First-principles data

HSEsol predicts that GaAl2N3(100) surface (C2/m, No. 12) (6.2 Å slab) has a theoretical band gap of 2.75 eV. As measured, GaAl2N3 (alloy, P63mc) has a band gap of 4.87 eV (film, optical transmittance and reflectance).
r²SCAN+SOC gives Ga3PAs2(110) surface (C222_1, No. 20) (10.6 Å slab) (remark: doubtful: it includes the strain energy of another functional's geometry) an E_surf of 1.18 J m⁻².